First-principles data

[PBEsol] A15 trimolybdenum silicide (Pm-3n): volume = 14.4 Å³ per atom [measured: volume 14.61 Å³/atom (diffraction)]
[LDA] ordered NbTiMo0.5W0.5Co (Pma2), periodic 2/2 multilayer: density of states within about 0.4 eV of the Fermi level = 0.931 states/eV per atom